Calculated properties

According to LDA+U, rutile HfO2 [P42/mnm] has a V/N of 12 Å3/atom. When HfO2 (P21/c) is measured, the volume is 11.53 Å³/atom (diffraction).

According to DFT (LDA), SnCdSeTe [#129] has a V/N of 26 Å3/atom.

At the DFT-PBEsol level, Al3P2As [#44] (uniaxial [001] strain of -1.5%) shows a V/N of 21 Å3/atom.

According to DFT-PBE, ErNiGe2 [#71] has a V/N of 18 Å3/atom. Experimentally, it has a volume of 17.06 Å³/atom (293 K, diffraction).

According to DFT-r2SCAN, W3Cu [Cmmm] (at 4.5 GPa) has a V/N of 15 Å3/atom.

According to SevenNet-l3i5 (machine-learned potential), copper gallium oxide [#160] (3 GPa) has a V/N of 12 Å3/atom. Experimentally, CuGaO2 (R-3m) at ambient pressure has a volume of 11.32 Å³/atom (diffraction).

At the rev-vdW-DF2 level, tin monoxide [#36] (4 GPa) shows a V/N of 16 Å3/atom. When SnO (Cmc21) at ambient pressure is measured, the volume is 19.88 Å³/atom (diffraction).

At the DFT (LDA) level, GaB5N3P3 [#156] (1.5 GPa) shows a V/N of 9 Å3/atom.